According to SevenNet-0 (machine-learned potential), CsCu2BiCl6 in R-3 (-1% uniaxial strain along [0001]) has a volume of 34 Å³ per atom. At the PET-OMat-S (machine-learned potential) level, ordered HgTe<sub>0.75</sub>Se<sub>0.25</sub> in P-43m, No. 215 shows a shear modulus (Hill average) of 14.27 GPa, a Young's modulus (Hill average) of 37.65 GPa, a highest zone-centre vibration of the computed cell of 134.6 cm⁻¹, an energy of mixing from HgTe and HgSe in the F-43m structure of 5.309 meV/atom, a Poisson's ratio (Hill average) of 0.319 and a longitudinal speed of sound in a polycrystal of 2.690 km/s. According to r2SCAN, VCuNi in P-6m2 has an energy of formation of 0.1 eV per atom. At the PBEsol level, NaO2F2 in C2/m shows a volume of 13 Å³ per atom. At the PBEsol level, O<sub>4</sub>PbZn<sub>3</sub> in P-4m2, No. 115 (remark: doubtful) shows a mean electronic relative permittivity of 6.707 and a long-wavelength refractive index (mean over directions) of 2.590. At the r2SCAN level, CuHfNiPd in Pmmm, No. 47 shows a calculated band gap of 0.0 eV. At the r2SCAN level, C<sub>6</sub>HfSi<sub>5</sub> in R3, No. 146 (+1.5% equibiaxial strain in (0001)) shows a lattice constant a of 5.613 Å, a lattice constant c of 15.02 Å, a density of 4.754 g/cm³, a mean distance to the nearest neighbour of 1.911 Å, a shortest distance from Si to its first shell of neighbours of 1.862 Å and a longest distance from Si to its first shell of neighbours of 2.025 Å. According to PET-OMAD-S (machine-learned potential), AlAs<sub>4</sub>Ga<sub>5</sub>Sb<sub>2</sub> in P3m1, No. 156 has a volume of 25 Å³ per atom. According to HSE06, LuO<sub>4</sub>Ta in C2/m, No. 12 has a calculated band gap of 5.4 eV. At the r2SCAN level, GeLa<sub>2</sub>Pd in Amm2, No. 38 shows a density of 7.077 g/cm³, a mean distance to the nearest neighbour of 2.986 Å, a lattice constant a of 4.435 Å, a lattice constant b of 4.216 Å, a lattice constant c of 11.47 Å and a mean distance from the La site to its 13 nearest neighbours of 3.541 Å. At the HSE06 level, ordered Mg<sub>0.5</sub>Zn<sub>0.5</sub>Te in P-4m2, No. 115 (-2.4% uniaxial strain parallel to [001]) shows a calculated band gap of 2.4 eV. According to WC, BaGa<sub>2</sub> in I4<sub>1</sub>/amd, No. 141 has a density of states within about 0.2 eV of the Fermi level of 1.132 states/eV per atom. According to PBEsol, HfTiGe in I4/mmm has a density of states within about 0.2 eV of the Fermi level of 0.869 states/eV per atom, a shear modulus (Hill average) of 70.01 GPa, a Young's modulus (Hill average) of 180.3 GPa, an elastic constant C11 of 185.8 GPa, an elastic constant C12 of 136.8 GPa and an elastic constant C13 of 83.92 GPa. According to PBEsol, AgHSZn in R-3m, No. 166 has a hole mass (harmonic mean over directions) of 0.502 m_e, a shear modulus (Hill average) of 8.43 GPa, a Young's modulus (Hill average) of 24.26 GPa, an elastic constant C11 of 84.39 GPa and an elastic constant C12 of 71.55 GPa. At the MACE-MPA-0 (machine-learned potential) level, Zr3Ti2NbN6 in P3m1 (remark: without LO-TO splitting) shows a top optical phonon of 501 cm⁻¹. At the PBEsol level, GaAlN2 in R-3m (+0.75% uniaxial strain along [0001]) shows a volume of 9 Å³ per atom. At the r2SCAN level, CScY in P2/m, No. 10 (+1.6% uniaxial strain parallel to [010]) shows a lattice constant a of 5.959 Å, a lattice constant b of 3.547 Å, a lattice constant c of 6.085 Å, a density of 3.914 g/cm³, a mean distance to the nearest neighbour of 2.350 Å and a shortest distance from Sc to its first shell of neighbours of 2.273 Å. According to r²SCAN-L, NbTaV in Imma, No. 74 has a density of states within about 0.2 eV of the Fermi level of 1.358 states/eV per atom. According to RPA@r²SCAN, wurtzite GaSb has an energy relative to the zinc blende structure of 10.77 meV/atom. At the r2SCAN level, TaNi2 in I4/mmm shows an energy of formation of -0.3 eV per atom. At the PBEsol level, Pb3SeTe2 in Immm (+2% biaxial strain in the (001) plane) shows an energy relative to the unstrained cell of 6.850 meV/atom and a mean in-plane stress, positive in tension of 1.674 GPa. According to TASK, ZrCoBi in F-43m (+1% uniaxial strain along [110]) has a calculated smallest direct gap of 2.032 eV. At the WC level, NbP<sub>2</sub>V in P-3m1, No. 164 shows a density of states within about 0.2 eV of the Fermi level of 0.570 states/eV per atom and a mean Fermi velocity of 2.626 10⁵ m/s. According to PBEsol, Ag<sub>3</sub>Ni in Pmmm, No. 47 has a calculated band gap of 0.0 eV. At the HSE06 level, SrLaAu2P2 in P-3m1 (-3.6% uniaxial strain along [11-20]) shows a volume of 22 Å³ per atom. At the r2SCAN level, scheelite GeHfO<sub>4</sub> (-1.2% equibiaxial strain in (001)) shows a calculated band gap of 5.1 eV. According to TASK, hexagonal GaTe in P6<sub>3</sub>/mmc, No. 194 has a calculated band gap of 1.3 eV. When GaTe (P63/mmc) is measured, the smallest direct gap is 1.45 eV (film, optical transmission). At the MACE-MPA-0 (machine-learned potential) level, S<sub>4</sub>Se<sub>2</sub>Ti<sub>3</sub> in C2/m, No. 12 (remark: doubtful: it includes the strain energy of another functional's geometry) shows an energy of mixing from TiSe2 and TiS2 in the P-3m1 structure of -16.17 meV/atom. At the MS2 level, AuMgTiZn in F-43m, No. 216 shows a density of states within about 0.2 eV of the Fermi level of 0.477 states/eV per atom and a mean Fermi velocity of 4.302 10⁵ m/s. At the SCAN level, CHfNNb in Pmma, No. 51 shows a density of states within about 0.2 eV of the Fermi level of 0.289 states/eV per atom. According to HSE06, Cu<sub>2</sub>Ga<sub>3</sub>La in P6/mmm, No. 191 (+1.6% equibiaxial strain in (10-10)) has a volume of 18 Å³ per atom. According to PBEsol, Sb<sub>2</sub>ScSi<sub>2</sub>Zr in P4mm, No. 99 has a volume of 20 Å³ per atom.